First-principles data

At the DFT-HSE06 level, GaBeMgF7 (P2_13) shows a calculated minimum direct band gap of 8.89 eV, a mass density of 2.69 g/cc and an energy above the convex hull of competing phases of 33 meV/atom.

According to DFT-r2SCAN, TiTaFeCoAs2 (Pmm2) has a formation energy of -0.6 eV/atom.

At the DFT-r2SCAN level, Zr19Te36 (P-3m1) shows a bulk modulus B_0 of 34 GPa.

According to DFT-HSE06, γ-Si3N4 (Fd-3m) has a formation energy of -1.0 eV/atom. Experimentally, it has a formation enthalpy of -776 kJ/mol, or -1.149 eV/atom (powder, oxide melt drop solution calorimetry).

According to DFT-r2SCAN, ordered W1.5Mo1.5Al (R32) has a magnetization M of 0.0 μB per atom.

At the r2SCAN+D4 level, Te3S2O15 (P2_1/m) shows a magnetization M of 0.0 μB per atom.

According to DFT-r2SCAN, the (111) surface of LaIr2B2 (Fddd) (remark: on (111), nearest to Ir and La) has a r²SCAN co-adsorption energy of adjacent CH4 fragments of 0.03 eV.

At the r2SCAN+rVV10 level, MgS5Br4 (P1) shows a formation energy of -0.5 eV/atom.

At the DFT-r2SCAN level, the (3 1 1) facet of Ca4Al6O14 (Fmm2) shows an E_surf of 1.4 J/m2.

At the DFT-r2SCAN level, the (103) surface of LaTiN2 (Pmmn) shows a work function Φ of 2.9 eV.

According to DFT-r2SCAN, V3Mn4Co (Im-3m) has a modulus of rigidity (G) of 76 GPa and an elastic modulus (E) of 190 GPa.

At the r2SCAN+rVV10 level, the (0 1 0) facet of InSeS (P2_1/c) shows an IP of 6.0 eV.

According to DFT-r2SCAN, the (212) surface of Ni4Ga2AlSi4P (P-42m) (no spin) has an E_surf of 1.4 J/m2.

At the r2SCAN+rVV10 level, cubic perovskite BaGeO3 shows an average volume per atom of 12 Å3/atom.

According to DFT-r2SCAN, ReKN2 (P6_3/mmc) (elements: metals) has a formation energy of the most stable exchange antisite pair of 11.87 eV.

At the DFT-r2SCAN level, Zr2CsN3 (P-3m1) shows a mass density of 6.32 g/cc, an energy above the convex hull of competing phases of -3 meV/atom and a cohesive energy per atom of 5.83 eV/atom.